Calculated properties

When bismuth trioxide (Bi2O3) in Pccn, No. 56 is calculated with HSE06, the average volume per atom is 19 A^3/atom. Experimentally, Bi2O3 (Pccn) has a volume of 17.62 Å³/atom (293 K, diffraction).